First-principles data

Within DFT-r2SCAN, delafossite copper(I) ferrite (R-3m, #166) is found to have a mean atomic volume of 11.3 Å3/atom. Measurements on it find a volume of 11.41 Å³/atom (diffraction). Within PET-OMAD-S (machine-learned potential), BaSrCu2Si2 (barium strontium copper silicide) (P-6m2, #187) is found to have a heat of formation of -0.30 eV/atom. Within DFT-PBEsol, cadmium diarsenide (I4_122, #98) (+2% biaxial strain in the (110) plane) is found to have a median optical excitation energy of 2.694 eV, an elastic strain energy of 5.649 meV/atom and a mean in-plane normal stress in the tension-positive convention of 1.896 GPa. Within SevenNet-l3i5 (machine-learned potential), the Zr-Ir-Co compound Zr3IrCo2 (P-3m1, #164) (remark: not the ground state; without LO-TO splitting) is found to have a highest optical phonon frequency at Γ of 187 cm⁻¹.